DFT results

| compound | symmetry | case | theory | remark | volume [Å³ per atom] | observed |
|---|---|---|---|---|---|---|
| Au<sub>2</sub>In<sub>2</sub>SnSb (gold indium tin antimonide) | R3m, #160 | - | HSE06 | - | 25 | - |
| FePd3Ni2 | Cmmm | - | r2SCAN | - | 13 | - |
| VRu2TiN4 | P3m1 | - | MACE-MPA-0 (machine-learned potential) | - | 9 | - |
| Ti<sub>17</sub>O<sub>47</sub> (titanium oxide) | P2/m, #10 | - | PBEsol | - | 13 | - |
| MoPd<sub>7</sub> intermetallic | I4/mmm, #139 | (100)-plane biaxial strain: -1.5% | r2SCAN | - | 15 | - |
| Ta<sub>2</sub>O<sub>5</sub> (tantalum oxide) | C2/m, #12 | - | r2SCAN | doubtful: it relaxed to a cell whose proportions differ from the given one's by over 8% | 17 | Ta2O5 (Pmmm): volume = 12.73 Å³/atom (diffraction) |
| Cu<sub>3</sub>AsSe<sub>4</sub> | I-42m, #121 | - | r2SCAN | - | 21 | - |
| rock-salt ScN | Fm-3m | - | r2SCAN | - | 11 | volume = 11.46 Å³/atom (diffraction) |